First-principles data

[mTASK] B4PAsSb2 in Pmm2: directionally averaged hole effective mass (harmonic mean) = 0.196 m_0
[DFT (r2SCAN)] CsRbAlGaS4 in C2: directionally averaged hole effective mass (harmonic mean) = 1.952 m_0, ω_max(Γ) of the simulation cell = 476.4 cm^-1, energy relative to the composition-weighted average of CsRbAl2S4 and CsRbGa2S4 in their C2 forms = 1.351 meV per atom
[WC] LiScSSe in P3m1: directionally averaged hole effective mass (harmonic mean) = 0.401 m_0
[SOGGA] Fr2CaH4 in I4/mmm: directionally averaged hole effective mass (harmonic mean) = 0.744 m_0, GH = 11.17 GPa, VRH-averaged elastic modulus E = 27.46 GPa, C11 = 38.11 GPa, C12 = 8.64 GPa
[AM05] LaBiAl2O6 in Imm2: directionally averaged hole effective mass (harmonic mean) = 1.393 m_0
[DFT (r2SCAN)] Na2K3Br5 in C2/m: directionally averaged hole effective mass (harmonic mean) = 1.336 m_0
[DFT (LDA)] VN2F4 in P-1 (remark: doubtful): directionally averaged hole effective mass (harmonic mean) = 6.311 m_0
[DFT (r2SCAN)] Ca2BiInS5 in Cmc2_1: directionally averaged hole effective mass (harmonic mean) = 0.618 m_0
[r2SCAN+rVV10] K2CaCdBi2 in P-4m2 (remark: doubtful): directionally averaged hole effective mass (harmonic mean) = 0.197 m_0
[PBEsol+D3(BJ)] Zn5SSe4 in I-4: directionally averaged hole effective mass (harmonic mean) = 0.241 m_0
[DFT (r2SCAN)] Ba3Sr3B2P2O6 in P-6m2 (remark: doubtful): directionally averaged hole effective mass (harmonic mean) = 1.000 m_0
[AK13] HfGe3Si2N8 in R3m: directionally averaged hole effective mass (harmonic mean) = 0.825 m_0
[r2SCAN+SOC] Cs2ZnGeCl6 in Fm-3m (remark: doubtful: the cell's symmetry or starting geometry may have kept it from a lower structure): directionally averaged hole effective mass (harmonic mean) = 0.664 m_0
[BEEF-vdW] WMo2STe3Se2 in Cm: directionally averaged hole effective mass (harmonic mean) = 1.535 m_0, energy relative to the composition-weighted average of WMo2SSe5 and WMo2STe5 in their Cm forms = 5.046 meV per atom
[MVS] lutetium orthoniobate in Pban (remark: doubtful): directionally averaged hole effective mass (harmonic mean) = 1.900 m_0
[DFT-PBEsol] CaZn4Se4Te in Imm2: directionally averaged hole effective mass (harmonic mean) = 0.626 m_0
[r2SCAN+rVV10] FeC2N2S2 in P-1 (remark: doubtful): directionally averaged hole effective mass (harmonic mean) = 7.254 m_0, GH = 13.25 GPa, VRH-averaged elastic modulus E = 34.06 GPa, ω_max(Γ) of the simulation cell = 2154 cm^-1, largest on-site spin moment = 3.351 Bohr magnetons, VRH Poisson's ratio = 0.285; vs observed: FeC2N2S2 (C2/m): ordered moment 4.95 μB (for Fe, 10 K, neutron powder diffraction)
[DFT-PBEsol] Zn2GaBiO6 in R3 (remark: doubtful: the gap is so narrow that the bands may be inverted): directionally averaged hole effective mass (harmonic mean) = 2.278 m_0
[vdW-DF2] SrCdO2 in R-3m (remark: doubtful): directionally averaged hole effective mass (harmonic mean) = 0.929 m_0
[DFT (LDA)] KNaLiP in R3m (remark: doubtful: the gap is so narrow that the bands may be inverted): directionally averaged hole effective mass (harmonic mean) = 0.719 m_0
[SCAN] Al2B2P3Sb in R3m: directionally averaged hole effective mass (harmonic mean) = 0.298 m_0
[hybrid DFT (HSE06)] TaCoSi in F-43m (remark: doubtful): directionally averaged hole effective mass (harmonic mean) = 0.660 m_0
[MVS] Cu2Ga4As2Se3S in C2: directionally averaged hole effective mass (harmonic mean) = 0.386 m_0
[mBEEF] Be2CdPbSe4 in I-4: directionally averaged hole effective mass (harmonic mean) = 0.549 m_0
[vdW-DF-cx] CdHgZn2Te4 in P-42m: directionally averaged hole effective mass (harmonic mean) = 0.107 m_0
[PBEsol+D3] LiLaS2 in R-3m: directionally averaged hole effective mass (harmonic mean) = 0.967 m_0
[DFT-PBEsol] ZrSn2SSe5 in P3m1: directionally averaged hole effective mass (harmonic mean) = 0.748 m_0
[MGGAC] Li3GaP2O8 in C2/m: directionally averaged hole effective mass (harmonic mean) = 1.903 m_0
[r2SCAN+D3(BJ)] ZrSe2S6 in C2/m: directionally averaged hole effective mass (harmonic mean) = 0.303 m_0
[DFT-PBEsol] Cs2TeS2 in Cmc2_1: directionally averaged hole effective mass (harmonic mean) = 1.339 m_0, GH = 9.71 GPa, VRH-averaged elastic modulus E = 24.19 GPa, ω_max(Γ) of the simulation cell = 324.5 cm^-1, VRH Poisson's ratio = 0.245, aggregate compressional wave velocity VP = 2.542 km/s
[DFT (r2SCAN)] InB4PSbAs3 in P1: directionally averaged hole effective mass (harmonic mean) = 0.228 m_0, ω_max(Γ) of the simulation cell = 654.1 cm^-1, energy relative to the composition-weighted average of InB4PSb4 and InB4PAs4 in their I-4 forms = 21.35 meV per atom
[MS1] CsRb2KH4 in P4/mmm: directionally averaged hole effective mass (harmonic mean) = 0.922 m_0